formula, space group, case, experimental value, theory, remark, result
SiGe, P63/mmc, -, -, DFT-LDA, -, density of states within about 0.2 eV of the Fermi level 0.362 states/eV per atom; mean Fermi velocity 11.13 10⁵ m/s; energy relative to the R-3m structure 274.9 meV/atom
TaMoSe4, -, 2D form, -, PW91, -, density of states within about 0.2 eV of the Fermi level 0.599 states/eV per atom
WMo, Cmmm, -1.2% biaxial strain in the (001) plane, -, GGA-PBE, -, "density of states within about 0.2 eV of the Fermi level 0.551 states/eV per atom; mean in-plane stress, positive in tension -5.979 GPa"
TiGePTe2, -, "2D form, +2% in-plane biaxial strain", -, rev-vdW-DF2, -, "density of states within about 0.2 eV of the Fermi level 0.444 states/eV per atom; energy relative to the unstrained cell 5.729 meV/atom; mean in-plane stress, positive in tension 1.712 N/m"
Sr2ZnBi2, Ibam, uniaxially strained by +2.4% along [001], -, PBE+D3, doubtful, density of states within about 0.2 eV of the Fermi level 0.102 states/eV per atom
Ru2Ni, P-3m1, -, -, PW91, -, density of states within about 0.2 eV of the Fermi level 1.433 states/eV per atom; mean Fermi velocity 3.588 10⁵ m/s
BaFe2P2Br2, C2/m, -, -, GGA-PBEsol, doubtful, density of states within about 0.2 eV of the Fermi level 0.369 states/eV per atom; spin polarisation near the Fermi level 21.87 %
TiTaAl6, Cmmm, -, -, GGA-PBE, -, density of states within about 0.2 eV of the Fermi level 0.290 states/eV per atom
Ta3W2Al5, P4/mmm, -, -, DFT-LDA, -, density of states within about 0.2 eV of the Fermi level 0.567 states/eV per atom
Ga2CO, P3m1, -, -, TPSS, -, density of states within about 0.2 eV of the Fermi level 0.130 states/eV per atom
hexagonal close-packed Ni, -, uniaxially strained by -1.6% along [1-100], "unstrained Ni (Fm-3m): ordered moment 0.6 μB (for Ni, reduced to saturation at 0 K)", GGA-PBEsol, -, "density of states within about 0.2 eV of the Fermi level 1.964 states/eV per atom; spin polarisation near the Fermi level -82.95 %; largest spin moment on one atom 0.640 μB; energy relative to the unstrained cell 2.446 meV/atom; uniaxial stress, positive in tension -4.705 GPa"
SrZrNi4P4, C2/m, at 6 GPa, -, r²SCAN, -, density of states within about 0.2 eV of the Fermi level 0.298 states/eV per atom